DFT results

## Ir2PdZr [P4/mmm]
r2SCAN results
atomic volume: 16 Å^3/atom

## NbCoSi [P4/nmm]
TPSS results
atomic volume: 13 Å^3/atom

## C4GePb2Si3 [R3m], at p = 6 GPa
PBEsol results
atomic volume: 15 Å^3/atom

## Hf3In [Pm-3n], at p = 6 GPa
PBEsol results
atomic volume: 20 Å^3/atom

## Mg2S3Se2Zn3 [R3m]
HISS+SOC results
atomic volume: 22 Å^3/atom

## CGaV2 [R-3m]
PBEsol results
atomic volume: 12 Å^3/atom

## BCaMg2N3 [P63/mmc]
SOGGA results
atomic volume: 14 Å^3/atom

## Ti6BAs2 [P-62m]
r2SCAN results
atomic volume: 15 Å^3/atom

## MgCN2 [R-3m]
PET-OMat-S (machine-learned potential) results
atomic volume: 11 Å^3/atom

## HfO3Sn [R3m], biaxially strained by -1.5% in the (0001) plane
r2SCAN results
atomic volume: 14 Å^3/atom

## MoPdTa2 [P4/mmm]
EAM (force field) results
atomic volume: 17 Å^3/atom

## B2CoIr2Sc [Cccm], biaxially strained by -2% in the (010) plane
HSE06 results
atomic volume: 12 Å^3/atom

## Al4Ga2N5P [P3m1], biaxially strained by +0.75% in the (11-20) plane
PBEsol results
atomic volume: 12 Å^3/atom

## CHf3 [Immm]
vdW-DF3-opt2 results
atomic volume: 18 Å^3/atom

## Al2As4BGa [Pmm2]
PBEsol+D4 results
atomic volume: 20 Å^3/atom

## Mg6NPBi2 [Fm-3m]
SevenNet-l3i5 (machine-learned potential) results
atomic volume: 20 Å^3/atom

## Nb4Ru [R-3m]
LDA results
atomic volume: 16 Å^3/atom

## Li2YO6I [R-3], at 8 GPa
SevenNet-0+D3(BJ) (machine-learned potential) results
atomic volume: 11 Å^3/atom

## Ge2O7Y2 [C2/m], biaxially strained by +2% in the (001) plane
HSE06 results
atomic volume: 14 Å^3/atom
measured: unstrained Ge2O7Y2 (P43212): volume 13.01 Å³/atom (295 K, diffraction)

## AlPt3 [Pm-3m], biaxially strained by -0.8% in the (110) plane
MEAM (force field) results
atomic volume: 14 Å^3/atom

## Pb5S4Se [R3m]
HSE06 results
atomic volume: 30 Å^3/atom

## wurtzite AlP [P63mc], biaxially strained by -1.6% in the (0001) plane
GFN1-xTB (tight binding) results
atomic volume: 21 Å^3/atom

## LiPd7 [Fm-3m]
HISS+SOC results
atomic volume: 15 Å^3/atom

## rocksalt SSc [Fm-3m], uniaxial strain ∥ [001]: -2.25%
optB86b-vdW results
atomic volume: 17 Å^3/atom
measured: unstrained SSc (Fm-3m): volume 17.23 Å³/atom (diffraction)

## Ga4PSb3 [P-43m]
HSE06 results
atomic volume: 27 Å^3/atom

## CuMo2 [I4/mmm]
rVV10 results
atomic volume: 15 Å^3/atom

## Ge4NiPt3Ti4 [P-43m]
LDA results
atomic volume: 16 Å^3/atom

## BGaInP3 [P3m1], uniaxial strain ∥ [0001]: -2%
PBEsol results
atomic volume: 19 Å^3/atom

## Li2ZnAsS4 [I-42m]
r2SCAN results
atomic volume: 20 Å^3/atom

## AgInSr [Imm2], biaxially strained by -0.75% in the (001) plane
PET-OMAD-S (machine-learned potential) results
atomic volume: 26 Å^3/atom

## Al2GaPSb2 [Imm2]
HSE06 results
atomic volume: 26 Å^3/atom

## InNdOSe2 [P4/nmm], at p = 3 GPa
r2SCAN results
atomic volume: 21 Å^3/atom